With r²SCAN+D3(BJ), we obtain for C16H4F10N4 in P-1 (at 1 GPa) a unit cell dimension a of 4.740 Å, a lattice constant b of 6.902 Å, a unit-cell edge length c of 10.44 Å, a ρ of 2.165 g/cm^3, an average nearest-neighbour interatomic distance of 1.280 Å and a d_min(H–first shell) of 1.080 Å. Measurements on C16H4F10N4 (P-1) find a = 4.881, b = 7.116, c = 10.683 Å (single crystal, 100 K, single-crystal X-ray diffraction, on the paper's own axes).

With r²SCAN+D3(BJ), we obtain for Pt₃PdS₈ in R3̄m a volume per atom of 19.6 Å³/atom.

With ωB97X, we obtain for C28H26N4S4 in P-1 (at 4.5 GPa) a computed minimum direct band gap of 4.546 eV.

With rigid-ion Morse (force field), we obtain for Sr₃Sc₂O₆ in I4/mmm a softest optical mode frequency at q = 0 (negative if unstable) of 60.20 cm-1.

Calculations on Mg₄NiPdGe₂ in P6̄m2 with SG4 yield a volume per atom of 16.9 Å³/atom.

With AM05, we obtain for PbHgZnSe₃ in P3m1 a harmonic mean of the directional hole effective masses of 0.587 mₑ.

Calculations on HfPdBi in P-62m with PBEsol yield a volume per atom of 20.4 Å³/atom.

With rev-vdW-DF2, we obtain for RuIr in P3̄m1 (biaxially strained by -3% in the (0001) plane, cell otherwise fixed) (remark: doubtful: the average over energy may be far from the value at the Fermi level itself, and can even change the other way) a N(E) within ~0.2 eV of E_F of 0.848 states/eV per atom.